DFT results

Sc4SiPS2 (space group Fmmm, #69)
functional: PBEsol
density of states within about 0.4 eV of the Fermi energy: 0.287 states/eV per atom
energy difference ΔE with respect to the I-4m2 ordered configuration: 10.13 meV/atom

Mo2GaC (space group P-6m2, #187)
functional: LDA
average Fermi velocity: 3.596 10⁵ m/s

FrAgSnCl2F4 (space group C2), -0.8% biaxial strain in the (001) plane
functional: r2SCAN+rVV10
elastic strain energy: 0.293 meV/atom
mean in-plane stress (negative in compression): -0.235 GPa

CoCr2SnO6 (space group R3, #146), with the lattice vectors of MnCr2SnO6
functional: PBEsol+DMFT
largest lasting magnetic moment of any d shell in the paramagnetic regime: 2.940 μB
largest instantaneous d-shell moment m_inst: 3.070 μB

Cs2SnCl4I2 (space group I4/mmm, #139)
functional: WC
calculated direct band gap: 1.201 eV

TiMo2Al2 (space group P4/mbm, #127), -2.4% (110) biaxial strain
functional: r2SCAN
cell length a: 6.723 Å
lattice parameter c: 3.310 Å
density ρ: 6.524 g cm⁻³
nearest-neighbor distance averaged over all atoms: 2.500 Å
shortest Al nearest-neighbour distance: 2.396 Å
largest Al–ligand distance in the first coordination shell: 2.675 Å

Au3PSe4 (space group Pmn21)
functional: HSE06
calculated direct band gap: 1.436 eV
directionally averaged hole effective mass (harmonic mean): 0.671 m0

PbSrSTe (space group R3m, #160)
functional: PET-MAD-S 1.6+D3(BJ) (machine-learned potential)
heat of formation: -1.44 eV atom⁻¹

BaNbSb2O8 (space group P-3m1, #164)
functional: MACE-MPA-0 (machine-learned potential)
average volume per atom: 18.4 Å^3/atom

SrCu (space group P63/mmc)
functional: PBEsol
average volume per atom: 29.8 Å^3/atom

Cr3Re4 (space group I4/mmm, #139)
functional: PET-OMat-S (machine-learned potential)
elastic constant C44: 118.0 GPa
Poisson's ratio (Voigt–Reuss–Hill average): 0.348
aggregate compressional wave velocity VP: 5.253 km s⁻¹
aggregate shear-wave velocity VS: 2.538 km s⁻¹
Debye temperature from elastic constants: 356.0 K

Ba5Bi2O2 (space group P4/mmm, #123)
functional: r2SCAN
directionally averaged hole effective mass (harmonic mean): 0.213 m0

BaSrZrS4 (space group P21/m, #11)
functional: r2SCAN
heat of formation: -2.13 eV atom⁻¹

Ir2AgZn5 (space group I4/mmm)
functional: LDA
density of states within about 0.2 eV of the Fermi energy: 0.379 states/eV per atom

CsTl2TaSe4 (space group I-42m)
functional: PET-OMat-S (machine-learned potential)
average volume per atom: 36.5 Å^3/atom

CrIBr2 (space group C2), spins alternating (001) planes
functional: HSE12
net spin moment: 0.00 μ_B/atom

MgPb3S4 (space group R-3m)
functional: SevenNet-l3i5 (machine-learned potential)
elastic constant C44: 37.56 GPa
Poisson's ratio (Voigt–Reuss–Hill average): 0.306
aggregate compressional wave velocity VP: 3.787 km s⁻¹
aggregate shear-wave velocity VS: 2.002 km s⁻¹
Debye temperature from elastic constants: 228.7 K

CdSnSi2O6 (space group R-3, #148)
functional: HSE06
me*: 1.01 m0

TiMoAs2 (space group Pmc21)
functional: WC
density of states within about 0.2 eV of the Fermi energy: 0.433 states/eV per atom

Pd2Ni2GeSi (space group P4mm, #99)
functional: PBEsol
average volume per atom: 12.9 Å^3/atom

CrGaBr2F (space group P4/mmm, #123), alternating spin-up and spin-down (110) planes
functional: PBEsol
density ρ: 4.647 g cm⁻³
nearest-neighbor distance averaged over all atoms: 2.482 Å

RbLi2CrO4 (space group I-42m, #121), alternating spin-up and spin-down (101) planes
functional: v2-sregTM
maximum site-projected spin moment: 0.886 μB

Sc5IrIn4 (space group P4/mmm, #123), -1% (001) biaxial strain
functional: r2SCAN
optical reflectivity at a wavelength of 589 nm: 50.19 %
real refractive index (589 nm): 3.204
k at 589 nm: 2.838
real refractive index (193 nm): 0.830
k at 193 nm: 2.445

ScNbRuIn (space group P4mm, #99)
functional: SCAN
average volume per atom: 18.4 Å^3/atom

MoS2 (space group P-6m2, #187)
functional: HSE06+D3
average volume per atom: 18.2 Å^3/atom
measured: MoS2 (R3m): volume = 17.61 Å³/atom (diffraction)

stannite Cu2CdSnTe4, -2.4% (110) biaxial strain
functional: r2SCAN
cell length a: 6.246 Å
lattice parameter c: 12.08 Å
density ρ: 6.128 g cm⁻³
nearest-neighbor distance averaged over all atoms: 2.617 Å
shortest Te nearest-neighbour distance: 2.552 Å
largest Te–ligand distance in the first coordination shell: 2.825 Å
measured: unstrained Cu2CdSnTe4 (stannite, I-42m): density = 6.127 g/cm³ (300 K, X-ray); unstrained Cu2CdSnTe4 (tetragonal, I-42m): a = 6.198, c = 12.256 Å

CoFe (space group Pnma, #62), with the lattice vectors of CoRh
functional: r2SCAN
density of states within about 0.2 eV of the Fermi energy: 0.618 states/eV per atom
DOS spin polarization near EF: -57.32 %
maximum site-projected spin moment: 3.061 μB
measured: unstrained CoFe (Pm-3m): ordered moment = 2.8 μB (for Fe, ordered alloy, approximate, neutron diffraction and magnetization)

TaV2Rh3Ni6 (space group C2/m), +4.5% biaxial strain in the (100) plane
functional: HISS
density of states within about 0.4 eV of the Fermi energy: 0.425 states/eV per atom

C10H12Cl2CuN4O2 (space group P-1, #2)
functional: PBEsol
calculated bandgap: 1.34 eV

wolframite-type InVO4 (space group P2/c, #13), +1% (100) biaxial strain
functional: r2SCAN
remark: doubtful
me*: 2.74 m0

Ti2Au2AlGa (space group P-4m2, #115)
functional: HSEsol+SOC
calculated direct band gap: 1.024 eV
directionally averaged hole effective mass (harmonic mean): 1.003 m0
G_VRH: 64.32 GPa
Hill Young's modulus EH: 168.1 GPa
elastic constant C11: 244.0 GPa
elastic constant C12: 74.63 GPa

Na2IrF6 (space group P-31m, #162)
functional: vdW-DF-cx
net spin moment: 0.11 μ_B/atom